Computed values

Formula; Space group; measured; Theory; Remark; Volume [Å^3/atom]
Co3Ag2Al; C2/m; -; DFT-PBEsol; -; 13
AgInSn3; C2/m; -; DFT-r2SCAN; -; 26
RuAg2S2F4; C2/m; -; rev-vdW-DF2; -; 15
Fr4NaLi3Te4; I-42m; -; DFT-r2SCAN; -; 38
HfPt3Pd4; Immm; -; DFT-PBEsol; -; 15
Sb3Se4; C2/m; -; BEEF-vdW; -; 30
Ca3Tl4Al2; C2/m; -; r2SCAN+rVV10; -; 26
Mg3SiS; Imma; -; vdW-DF2; -; 23
Hf2AlC MAX phase; P63/mmc; -; PET-OMAD-S (machine-learned potential); -; 16
HfZrPt2AlBi; I-4; -; DFT-PBEsol; -; 21
Pt4Au; I4/m; -; EAM (force field); -; 16
Ta5VN10; Amm2; -; DFT-r2SCAN; -; 12
Hf5VRu4; P4/mmm; -; PET-OMat-S (machine-learned potential); not the ground state; 17
LiGaSe2; P-4m2; LiGaSe2 (Pna21): volume = 22.98 Å³/atom (diffraction); PET-MAD-S 1.6 (machine-learned potential); -; 23
Ti3WAl2C2; P3m1; -; DFT-r2SCAN; -; 14
Ta3VSe10; Pm; -; r2SCAN+D3(BJ); -; 31
TaVGe; P4/nmm; -; PET-OMat-S (machine-learned potential); -; 15
Na4OI2; I4/mmm; volume = 24.67 Å³/atom (diffraction); r2SCAN+D4; -; 24
ScRh4; I4/m; -; PET-MAD-S 1.6 (machine-learned potential); -; 15
Nb2Ta3Al; R-3m; -; mBEEF; -; 18
ordered Sn0.5Ge0.5; P63mc; -; DFT-PBEsol; -; 29
IrB2; Pmmn; -; DFT-r2SCAN; -; 10
Th4N2Bi2SO; C222; -; MACE-MPA-0 (machine-learned potential); -; 23
tetragonal perovskite SnTiO3; -; -; DFT-r2SCAN; -; 13
CsClF2; Pnnm; -; r2SCAN+D3(BJ)-ATM; doubtful: it relaxed to a cell whose proportions differ from the given one's by over 8%; 26
WMoRuPt; Pmmm; -; DFT-HSE06; -; 15
TlPtAsO6; P312; -; DFT-r2SCAN; -; 12
YBiO3; R-3; -; DFT-r2SCAN; -; 15
Zr2C; R-3m; -; DFT-PBEsol; -; 17
SrVAlS4; P4/nbm; -; DFT-r2SCAN; -; 24
LaRhNiAl2; P4/nmm; -; DFT-r2SCAN; -; 18
Ti2Se3; P21/m; -; DFT-PBEsol; -; 19